First-principles data

HSE06+D3 gives TlInSe2 in R-3m a theoretical band gap of 0.31 eV. When TlInSe2 (I4/mcm) is measured, the band gap is 1.18 eV (300 K, optical absorption edge).

DD-r2SCANH with spin-orbit coupling gives GaO in Aea2 a theoretical band gap of 3.99 eV.

hybrid DFT (HSE06) predicts that ScAlO3 perovskite has a theoretical band gap of 6.57 eV.

DFT (r2SCAN) gives the yttrium scandium selenide YSc6Se8 in Fm-3m a theoretical band gap of 0.00 eV.

r2SCAN+rVV10 predicts that the bismuth aluminum sulfide BiAl2S4 in P4/nnc has a theoretical band gap of 2.94 eV.

DFT (r2SCAN) predicts that the scandium zirconium nitride ScZrN2 in P-3m1 has a theoretical band gap of 0.00 eV.

hybrid DFT (HSE06) predicts that W2Be2SiC4 in P3m1 has a theoretical band gap of 0.00 eV.

DD-RSH-CAM gives BeSi2S in R3m a theoretical band gap of 1.26 eV.

hybrid DFT (HSE06) predicts that Se2S in P21/c has a theoretical band gap of 2.36 eV.

hybrid DFT (HSE06) gives CaAl3(NO2)F12 in Cmcm a theoretical band gap of 5.65 eV.

hybrid DFT (HSE06) predicts that BaSr4MgSiTe4 in P4/nmm has a theoretical band gap of 0.00 eV.

HSEsol predicts that Cs2SnI2Cl4 in I4/mmm has a theoretical band gap of 2.38 eV.

DD-r2SCANH with spin-orbit coupling predicts that RuN3Cl2 in P-1 has a theoretical band gap of 4.75 eV.

hybrid DFT (HSE06) predicts that LiB3O2N2 in P21/m has a theoretical band gap of 4.12 eV.

DD-RSH-CAM predicts that Na9Be3B10O21(BO3) in R3 has a theoretical band gap of 7.96 eV.

hybrid DFT (HSE06) gives ordered Cd0.5Zn0.5As in Pca21 a theoretical band gap of 0.69 eV.